crystal  space group  system  functional  result  observed
Ta₇Mo  Cmmm, no. 65  -1.6% biaxial strain in the (010) plane  optPBE-vdW  density of states within about 0.2 eV of the Fermi level 1.220 states/eV per atom; energy relative to the unstrained cell 7.636 meV/atom; mean in-plane stress, positive in tension -4.380 GPa  -
MgHfRh₄Zn₂  P4/mmm, no. 123  -  DFT (PBEsol)  bulk modulus 180 GPa  -
AlB₂ (aluminium diboride)  P6/mmm, no. 191  +1.2% uniaxial strain along [11-20]  hybrid DFT (HSE06)  calculated band gap 0.00 eV  -
HP1-silicon(IV) sulfide  P2₁/c, no. 14  at 4 GPa  DFT-LDA  volume 18.6 Å³ per atom  SiS2 (I-42d) at ambient pressure: volume 21.34 Å³/atom (diffraction)